DFT results

[PBE0] rhombohedral ordered Cd0.25Hg0.75S (R3m): calculated energy band gap = 1.21 eV
[AM05] tetragonal HfPdFeGa (I-4m2), strained +3.6% in shear between [001] and [110]: density of states N(E) averaged over approximately E_F ± 0.4 eV = 0.642 states/eV per atom, maximum spin magnetic moment on a single atom = 1.365 μB
[r2SCAN] tetragonal Mn3Pt (P-4m2), (100) plane strained biaxially by +3%: density of states N(E) averaged over approximately E_F ± 0.4 eV = 0.583 states/eV per atom, maximum spin magnetic moment on a single atom = 3.494 μB [measured: unstrained Mn3Pt (Pm-3m): ordered moment = 3 μB (for Mn, 77 K, neutron powder diffraction)]
[HSE06] orthorhombic CsRb2CdF5 (Immm): average volume per atom = 21.5 Å³/atom
[r2SCAN] Mo3Ir2 (P4/mmm): formation enthalpy = -0.20 eV atom⁻¹
[DD-r²SCANH] triclinic C20H14F4O4 (P-1), at 1 GPa: calculated smallest valence-to-conduction band gap at the same k-point = 4.843 eV
[r2SCAN] tetragonal Mn2Mo3Pt2Ni3 (P4/mmm), (110) plane strained biaxially by +2% (remark: doubtful: the cells may be in different spin or electronic states, so their differences needn't come from the stated change): density of states N(E) averaged over approximately E_F ± 0.2 eV = 0.676 states/eV per atom, degree of spin polarisation around E_F = 1.75 %
[RPA@r²SCAN] trigonal TaFe2P2 (P-3m1): formation enthalpy = -0.48 eV atom⁻¹